DFT results

| formula | space group | case | experiment | theory | result |
|---|---|---|---|---|---|
| NbTi3O8 | Cmmm | neutral O vacancy (site 2 of 3), 24-atom cell | - | r²SCAN+rVV10 | density of states within about 0.4 eV of the Fermi energy 0.483 states/eV per atom |
| Cu3Au-type Ag3Au | - | - | - | EAM (force field) | volume 17 Å3/atom |
| Nb2W3 | Fmmm | - | - | PBE | a 3.222 Å; unit-cell parameter b 4.548 Å; c 22.91 Å; density ρ 14.59 g/cc; avg. NN distance r_NN 2.763 Å; shortest interatomic contact 2.727 Å |
| C5Si4Ta | Cm, #8 | - | - | GFN1-xTB (tight binding) | density of states within about 0.4 eV of the Fermi energy 0.285 states/eV per atom |
| Al7BaGaSr | Cm, #8 | - | - | PBE+D3(BJ) | density of states within about 0.4 eV of the Fermi energy 0.290 states/eV per atom |
| L12 Fe3Ni | - | - | - | PBEsol | density ρ 8.889 g/cc; avg. NN distance r_NN 2.463 Å; a 3.483 Å; average distance from Ni to its 12 nearest neighbors 2.463 Å; average distance from Fe to its 12 nearest neighbors 2.463 Å |
| Mg5Se2Te3 | C2/m, #12 | neutral V_{Te} center (site 2 of 2), 40 atoms per supercell | - | r2SCAN | average outward breathing displacement of the defect's nearest neighbours -0.008 Å; maximum host-atom displacement Δr_max 0.136 Å |
| CrBr3 | - | sheet | - | PBE | electron affinity (EA) 4.5 eV |
| NZr | Immm, #71 | - | NZr (Fm-3m): volume 11.99 Å³/atom (diffraction) | MACE-MPA-0 (machine-learned potential) | volume 12 Å3/atom |
| Hg2SSe2TeZn2 | R3m, #160 | (11-20) face, 6.4 Å thick film | - | PBE | E_vac − E_VBM 5.5 eV |
| Fe2SeTe | P-6m2, #187 | - | - | PBE | density of states within about 0.2 eV of the Fermi energy 1.095 states/eV per atom; spin polarisation of the electronic states near the Fermi level -42.54 %; largest single-site spin moment (m_max) 2.236 Bohr magnetons |
| Al2InN4Sc | P2/m, #10 | neutral Sc_{Al} center (site 1 of 2), 32-site supercell, all Δμ = 0 relative to the elemental phases | - | PET-OMAD-S (machine-learned potential) | E_form -1.2 eV |